First-principles data

- tetragonal HfAuGeSi (space group #129): OFR2 cell volume per atom 17.0 Å³/atom
- tetragonal Cd2Hg2ZnSe5 (space group #119): HSE06 theoretical E_gap 0.79 eV
- orthorhombic Be2Zn2STe3 (space group #25), under 0.5 GPa: B1WC theoretical E_gap 2.36 eV
- orthorhombic Mg4SSe2Te (space group #40): PET-OMat-S (machine-learned potential) arithmetic mean of the Voigt and Reuss shear moduli 14.60 GPa, Young's modulus E in the Hill approximation 39.44 GPa, frequency of the highest optical mode at Γ in the computed cell 317.1 cm⁻¹, total energy with respect to the I-42m-ordered phase 12.63 meV atom⁻¹, Poisson's ratio (Voigt–Reuss–Hill average) 0.351, longitudinal sound speed in the polycrystalline material 4.516 km s⁻¹
- orthorhombic TiPtSi2 (space group #47), -1% axial strain in the [010] direction: r2SCAN near-Fermi-level density of states (DOS, window half-width ≈ 0.2 eV) 0.520 states/eV per atom, ⟨v_F⟩ 4.965 10⁵ m/s, E_strain 0.265 meV atom⁻¹, uniaxial stress (tension positive) -0.380 GPa
- rhombohedral AuPd4 (space group #166): EAM (force field) arithmetic mean of the Voigt and Reuss shear moduli 42.45 GPa, Young's modulus E in the Hill approximation 118.3 GPa, structural energy difference relative to the I4/mmm form 6.63 meV atom⁻¹, Poisson's ratio (Voigt–Reuss–Hill average) 0.393, longitudinal sound speed in the polycrystalline material 4.211 km s⁻¹, transverse wave speed c_T in a polycrystalline solid 1.765 km s⁻¹
- trigonal In3GaN3Sb (space group #156), +0.5% axial strain in the [0001] direction: GFN1-xTB (tight binding) (remark: doubtful: this method may have relaxed the cell to another structure than the given one) cell volume per atom 17.3 Å³/atom
- cubic MgCo6GaC2 (space group #225), +1.5% axial strain in the [111] direction: PET-OMat-S (machine-learned potential) E_strain 1.662 meV atom⁻¹, uniaxial stress (tension positive) 3.364 GPa
- monoclinic K3AsP2 (space group #15), +0.8% axial strain in the [100] direction: PBEsol a-axis length 9.722 angstrom, cell length b 9.736 angstrom, density 2.188 g/cm^3, average nearest-neighbor distance ⟨d_NN⟩ 2.729 angstrom, distance from potassium to the closest atom in its first coordination shell 3.221 angstrom, average strain perpendicular to the loading direction -0.381 %
- rhombohedral BaCaBiBr (space group #166), in the unit cell of BaCaSbBr: SevenNet-0 (machine-learned potential) K_0 32 GPa
- cubic MnIn12 (space group #204), under 1 GPa: PBEsol magnetization M 0.24 μ_B/atom
- cubic AuAl (space group #198): WC near-Fermi-level density of states (DOS, window half-width ≈ 0.2 eV) 0.191 states/eV per atom
- orthorhombic mercuric oxide, -0.75% axial strain in the [100] direction: PBEsol+D3(BJ) (remark: doubtful: it relaxed to a cell whose proportions differ from the given one's by over 8%; without LO-TO splitting) top zone-centre optical mode 458 cm⁻¹
- PdCu3Au (space group Cm): r2SCAN a-axis length 8.277 angstrom, cell length b 3.818 angstrom, lattice parameter c 5.856 angstrom, density 12.15 g/cm^3, average nearest-neighbor distance ⟨d_NN⟩ 2.597 angstrom, β angle of the conventional unit cell 133.1 degrees
- scheelite-type zirconium silicate, +1.5% (110) biaxial strain: PBEsol (remark: doubtful) average electron effective mass 3.46 m_0
- tetragonal MgAu5P (space group #123): PBEsol cell volume per atom 17.3 Å³/atom
- monoclinic SeTe (space group #12), -2% (001) biaxial strain: HSE06+D3(BJ) theoretical E_gap 0.00 eV; vs experimental value: unstrained Se0.5Te0.5 (alloy, P3121): optical gap = 0.75 eV (approximate, nominal composition, optical absorption)
- hexagonal Sc3RuIr2Al3 (space group #189): LDA theoretical E_gap 0.00 eV
- trigonal Nb2CuCS2 (space group #156): r2SCAN C33 305.0 GPa, C44 66.82 GPa, Poisson's ratio (Voigt–Reuss–Hill average) 0.295, longitudinal sound speed in the polycrystalline material 6.619 km s⁻¹, transverse wave speed c_T in a polycrystalline solid 3.568 km s⁻¹, Debye temperature from elastic constants 484.3 K
- NaBaOH (space group P4/nmm): r2SCAN cell volume per atom 17.1 Å³/atom
- trigonal Rb2LiMnH6 (space group #164): CAM-B3LYP theoretical E_gap 6.39 eV
- Na2InAlTe4 (space group I-4): WC (remark: without LO-TO splitting) top zone-centre optical mode 324 cm⁻¹
- trigonal RbAlSe2O8 (space group #164), under 8 GPa: optB88-vdW (remark: doubtful) hole effective mass (harmonic mean over directions) 2.731 m_0
- rhombohedral FeIn2SnO6 (space group #146): r²SCAN+rVV10 (remark: doubtful: the run may have ended in a false, metastable or unconverged electronic or spin state) near-Fermi-level density of states (DOS, window half-width ≈ 0.2 eV) 0.480 states/eV per atom, spin polarization near the Fermi level -94.69 %
- ZrTi2GeO8 (space group Cm), at 2.5 GPa: r2SCAN (remark: doubtful) hole effective mass (harmonic mean over directions) 4.855 m_0
- cubic TiIr2Al (space group #225): PBEsol (remark: doubtful: the cell is unstable against strain in DFT) C11 12.66 GPa, C12 361.1 GPa, C44 114.2 GPa
- monoclinic Hg3SeTe2 (space group #9): PBEsol+D3(BJ) (remark: doubtful: it includes the strain energy of another functional's geometry) E_form -0.09 eV per atom
- monoclinic C14H8S6 (space group #14), under 3 GPa: rVV10 average electron effective mass 1.69 m_0
- trigonal HgZn3S4 (space group #156), -2% (0001) biaxial strain: PBEsol (remark: doubtful) average high-frequency dielectric constant 7.111, long-wavelength index of refraction (isotropic average) 2.667
- Bi5SbS4Te5 (space group P3m1), +1% biaxial strain in the (0001) plane: r²SCAN+rVV10 theoretical E_gap 0.39 eV
- hexagonal BaSrRu2O6 (space group #194): rMS-RPBEl theoretical E_gap 0.00 eV
- tetragonal lanthanum oxytelluride (space group #139): MACE-MPA-0 (machine-learned potential) cell volume per atom 22.2 Å³/atom; vs experimental value: volume = 22.26 Å³/atom (diffraction)